Simulation summary

Ba2Mg2Sb2O (space group P6_3/mmc) by DD-RSH-CAM → calculated max. energy gap near E_F 1.428 eV, calculated highest occupied to lowest unoccupied eigenvalue gap 1.428 eV
ZnTa2O6 (space group P42/mnm), Ag substituting for Ta, 1 in 8 by r2SCAN → calculated max. energy gap near E_F 2.418 eV, calculated highest occupied to lowest unoccupied eigenvalue gap 0.328 eV [experimental value: undoped ZnTa2O6 (Pbcn): band gap = 4.36 eV]
Mg2Ga2S5 (space group P-3m1) by B1WC → calculated max. energy gap near E_F 2.398 eV, calculated highest occupied to lowest unoccupied eigenvalue gap 2.398 eV
AlBNP (space group P3m1), Si substituting for B, 1 in 9 by LDA → calculated max. energy gap near E_F 1.192 eV, calculated highest occupied to lowest unoccupied eigenvalue gap 0.000 eV
BaB2GeO6 (space group R-3), S substituting for O, 1 in 24 by mTASK → calculated max. energy gap near E_F 5.320 eV, calculated highest occupied to lowest unoccupied eigenvalue gap 5.320 eV
Hf2TiVO8 (space group Pmmm), neutral vacant O site (next to 2 Hf and 1 V), 36-atom supercell by HSE06 (remark: doubtful: the result may owe much to the strain of another method's geometry) → calculated max. energy gap near E_F 0.472 eV, calculated highest occupied to lowest unoccupied eigenvalue gap 0.472 eV
YVO4 (space group Cmcm), In dopant on an Y site, 1/6 substitution by PBEsol → calculated max. energy gap near E_F 3.335 eV, calculated highest occupied to lowest unoccupied eigenvalue gap 3.335 eV [experimental value: undoped YVO4 (I41/amd): band gap = 3.7 eV (host lattice of activated phosphor)]
Li3TaO4 (space group P2/c), Pt substituting for Li (site 3 of 3), 1 in 12 by HSE06 (remark: doubtful) → calculated max. energy gap near E_F 2.328 eV [experimental value: undoped Li3TaO4 (alloy, Fm-3m): band gap = 4.65 eV]
Cu2ZnSiS4 (space group Pmn2_1), Pd dopant on a Zn site, 1/4 substitution by HISS → calculated max. energy gap near E_F 2.113 eV, calculated highest occupied to lowest unoccupied eigenvalue gap 0.913 eV [experimental value: undoped Cu2ZnSiS4 (orthorhombic, wurtzite-derived, Pmn21): band gap = 3.04 eV]
MgZnSn3O8 (space group Cm), neutral Sn interstitial, 26-atom supercell by HSE06 → calculated max. energy gap near E_F 2.059 eV, calculated highest occupied to lowest unoccupied eigenvalue gap 2.059 eV
chalcopyrite CdSiAs2, Rh dopant on a Cd site, 1/8 substitution by HSE06 (remark: doubtful) → calculated max. energy gap near E_F 0.293 eV [experimental value: undoped CdSiAs2 (chalcopyrite, I-42d): band gap = 1.55 eV (at Γ)]
Tl3TeO3F3 (space group R3), Cd dopant on a Tl site (next to 3 F and 3 O), 1/9 substitution by TASK → calculated max. energy gap near E_F 1.211 eV, calculated highest occupied to lowest unoccupied eigenvalue gap 0.884 eV
CdZn5S5Te (space group P3m1) by M08-HX → calculated max. energy gap near E_F 3.447 eV, calculated highest occupied to lowest unoccupied eigenvalue gap 3.447 eV
InGaZnO4 (space group R3m), Au dopant on a Ga site, 1/4 substitution by r2SCAN → calculated max. energy gap near E_F 1.652 eV, calculated highest occupied to lowest unoccupied eigenvalue gap 1.652 eV [experimental value: undoped InGaZnO4 (R-3m): band gap = 3.5 eV (single crystal)]
NaSr2LaS4 (space group P2/m), neutral vacant S site (next to 1 La, 2 Na and 3 Sr), 32-atom supercell by HISS (remark: doubtful: the moment doesn't fit the electron count, so bands are partly filled on this k-mesh) → calculated max. energy gap near E_F 2.203 eV, calculated highest occupied to lowest unoccupied eigenvalue gap 0.000 eV, M_tot per cell 1 μB, largest atomic spin magnetic moment 0.041 μB
LuSi2NbO8 (space group I-4), Al dopant on a Si site (site 2 of 2), 1/8 substitution by r2SCAN+D3(BJ) → calculated max. energy gap near E_F 2.928 eV, calculated highest occupied to lowest unoccupied eigenvalue gap 0.000 eV
delafossite LaCuO2 (space group R-3m), Rh dopant on a Cu site, 1/8 substitution by HSE06 (remark: doubtful) → calculated max. energy gap near E_F 2.271 eV
BaLaCuS2Se (space group Cmcm), neutral Ba vacancy, 36-atom cell by DD-RSH-CAM (remark: doubtful) → calculated max. energy gap near E_F 2.570 eV, calculated highest occupied to lowest unoccupied eigenvalue gap 2.570 eV
Th3N4 (space group R-3m), P dopant on a N site (3-fold site), x_P = 3.57% by HSE06 → calculated max. energy gap near E_F 2.379 eV, calculated highest occupied to lowest unoccupied eigenvalue gap 2.379 eV [experimental value: undoped Th3N4 (R-3m): band gap = 1.7 eV]
SrV2O5 (space group Pmmn) by HISS (remark: doubtful) → calculated max. energy gap near E_F 4.670 eV
InGaAl4Sb6 (space group P1) by DD-RSH-CAM → calculated max. energy gap near E_F 1.175 eV, calculated highest occupied to lowest unoccupied eigenvalue gap 1.175 eV
YAlO3 (space group Pnma), Cd dopant on an Al site, 1/8 substitution by HSE06 → calculated max. energy gap near E_F 6.013 eV, calculated highest occupied to lowest unoccupied eigenvalue gap 0.774 eV, M_tot per cell 1 μB, largest atomic spin magnetic moment 0.193 μB
Hg3Zn12S3AsSe11 (space group Cm) by r2SCAN+D4 → calculated max. energy gap near E_F 0.800 eV, calculated highest occupied to lowest unoccupied eigenvalue gap 0.000 eV
InSbSTe2 (space group P1), neutral Te vacancy (site 2 of 4), 30-atom cell by B3PW91 → calculated max. energy gap near E_F 1.256 eV, calculated highest occupied to lowest unoccupied eigenvalue gap 1.256 eV